Calculated properties

trigonal Sn4TeS7 (#156), biaxially strained by +3% in the (0001) plane, cell otherwise fixed
functional: GW (G0W0@r2SCAN)
calculated lowest direct bandgap: 1.838 eV

monoclinic silica (SiO2) (#9), ε_biax = +1.5% in the (001) plane
functional: r2SCAN0
calculated lowest direct bandgap: 8.412 eV
measured: unstrained SiO2 (P42/mnm): optical gap 8.75 eV (single crystal, 290 K, optical absorption threshold)

trigonal In7GaSe4S4 (#156)
functional: CAM-B3LYP
calculated lowest direct bandgap: 3.775 eV

tetragonal GaAl4N5 (#82), uniaxial strain ∥ [110]: +3%
functional: evGW0@r2SCAN
calculated lowest direct bandgap: 5.205 eV

tetragonal Ga2AlAs3 (#119), biaxially strained by +2.4% in the (001) plane, cell otherwise fixed
functional: GW (G0W0@PBE)
calculated lowest direct bandgap: 1.235 eV

monoclinic SbGa3S4Te2 (#8)
functional: HSE
calculated lowest direct bandgap: 1.525 eV
reciprocal of the direction-averaged inverse hole effective mass: 0.723 m₀

tetragonal PbHgS2 (#122)
functional: r2SCANh
calculated lowest direct bandgap: 2.092 eV

trigonal Ga5Al3Se7S (#156), under +4.5% shear between [11-20] and [0001]
functional: HSE06+D3(BJ)
calculated lowest direct bandgap: 1.761 eV

monoclinic Li2Ga2S3Te (#5)
functional: DFT-LDA
calculated lowest direct bandgap: 2.507 eV

monoclinic C16H8F2N2S2 (#14)
functional: rVV10
calculated lowest direct bandgap: 0.443 eV

tetragonal Ga3Al2P2Sb3 (#119), under +1.5% shear between [110] and [001]
functional: B1WC
calculated lowest direct bandgap: 0.988 eV

orthorhombic W2VReS8 (#44)
functional: rev-vdW-DF2
calculated lowest direct bandgap: 1.090 eV